DFT results

Task: estimate the r²SCAN+rVV10 with HSE06 band edges result for the cubic Cu3TaS4 (100)/cubic GaAs (100) interface, coincidence cell 2.
Answer: VBM of Cu3TaS4 relative to GaAs -1.82 eV and CBM of Cu3TaS4 relative to GaAs -0.274 eV

Task: estimate the r²SCAN result for a NbSi2/InP (110) Schottky junction.
Answer: interfacial energy γ 1.48 J m-2

Q: What does r²SCAN+rVV10 give for P213 RhSi(110) on Pnma LaLuO3(001), fit 2 (remark: this method failed a lab check: work of separation)?
A: The ideal work of separation (W_sep) is 1.77 J m-2.

Q: What does r²SCAN+rVV10 with HSE06 band edges give for a monoclinic Ni3Sn4 (100)/tetragonal ThOS (001) stack, coincidence cell 2 (remark: this method failed a lab check: a barrier's change between two metals on one substrate)?
A: The n-type Schottky barrier height is -0.124 eV and the p-type Schottky barrier height is 1.97 eV.

Measurements on Rh2MoO6 (P42/mnm) find a volume of 10.68 Å³/atom (diffraction).
Task: estimate the r²SCAN result for Rh2MoO6 (P42/mnm, No. 136).
Answer: volume 10.7 Å³/atom

Q: What does r²SCAN+rVV10 with HSE06 band edges give for the cubic CrN (100)/zircon-type ZrSiO4 (110) interface?
A: The VBM of CrN relative to ZrSiO4 is 3.05 eV and the CBM of CrN relative to ZrSiO4 is -1.82 eV.

Q: What does r²SCAN give for Sc9Al3O2 (P-3m1, No. 164)?
A: The work of adhesion at the interface with Mg(0001) calculated with the r2SCAN functional is 1.87 J m-2, the specific interfacial energy in contact with magnesium (0001) using the r2SCAN functional is 0.10 J m-2 and the Wad/W_coh with Mg(0001) (r2SCAN) is 1.528.

Task: estimate the r²SCAN+rVV10 result for cubic CsBr (100) on top of hexagonal InGaO3 (11-20).
Answer: ideal work of separation (W_sep) 0.454 J m-2, shortest interatomic distance across the interface 2.48 angstrom and interface dipole Δ 0.180 eV